DFT results

Formula, Symmetry, Theory, Remark, Result, observed
K2Lu2CuO5, P-3m1, r2SCAN+rVV10, the magnetic order is undecided, largest atomic moment 0.60 μB; magnetisation 0.08 T; size of the spin polarisation at Fermi level 100 %; lead of parallel spins over the best other order 0.0 meV per magnetic atom, -
WCrP2, "P63/mmc, #194", DFT-r2SCAN, -, largest atomic moment 2.56 μB; magnetisation 0.00 T; size of the spin polarisation at Fermi level 0.0 %; lead of parallel spins over the best other order -182 meV per magnetic atom, -
Tl3V2Br9, "P-3m1, #164", r2SCAN+U+rVV10, -, largest atomic moment 1.80 μB; magnetisation 0.00 T; lead of parallel spins over the best other order -1 meV per magnetic atom, -
copper dibromide (CuBr2), "Pbca, #61", r2SCAN+rVV10, -, largest atomic moment 0.38 μB; magnetisation 0.00 T; lead of parallel spins over the best other order -37 meV per magnetic atom, "CuBr2 (C2/m): ordered moment = 0.39 μB (for Cu, 1.8 K, neutron powder diffraction)"
MnFeO(PO4), "C2/c, #15", r2SCAN+U, -, largest atomic moment 4.18 μB; magnetisation 0.00 T; lead of parallel spins over the best other order -117.1 meV per magnetic atom, -
spinel diiron nickel tetraoxide, "Fd-3m, #227", r2SCAN+U, -, largest atomic moment 4.00 μB; magnetisation 1.24 T; lead of parallel spins over the best other order -59 meV per magnetic atom, "ordered moment = 4.73 μB (inverse spinel, for Fe, octahedral B site, neutron diffraction), saturation magnetisation = 0.339 T (trevorite)"
Cs2AgF4, "Cmce, #64", DFT-r2SCAN, the magnetic order is undecided, largest atomic moment 0.56 μB; magnetisation 0.08 T; lead of parallel spins over the best other order 0.0 meV per magnetic atom, saturation moment per atom = 0.1286 μB (saturation magnetization)
CuCr4VS8, "Cm, #8", DFT-r2SCAN, -, largest atomic moment 2.72 μB; magnetisation 0.00 T; lead of parallel spins over the best other order -11.7 meV per magnetic atom, -
thallium cobalt trichloride (TlCoCl3), "Pm-3m, #221", r2SCAN+U+rVV10, -, largest atomic moment 2.63 μB; magnetisation 0.00 T; lead of parallel spins over the best other order -77 meV per magnetic atom, -
Hg2MnBr6, "P-31m, #162", r2SCAN+U+rVV10, -, largest atomic moment 4.57 μB; magnetisation 0.00 T; lead of parallel spins over the best other order -1 meV per magnetic atom, -
antiperovskite tetramanganese nitride, -, DFT-r2SCAN, -, largest atomic moment 4.24 μB; magnetisation 1.08 T; size of the spin polarisation at Fermi level 19 %; lead of parallel spins over the best other order -172 meV per magnetic atom, "ordered moment = 3.85 μB (perovskite type, for Mn, Mn(e) site, antiparallel to Mn(f)), saturation magnetisation = 0.23 T (cubic, 298 K)"
ScTiFeSi2, "C2/m, #12", DFT-r2SCAN, -, largest atomic moment 1.34 μB; magnetisation 0.00 T; size of the spin polarisation at Fermi level 0.0 %; lead of parallel spins over the best other order -37 meV per magnetic atom, -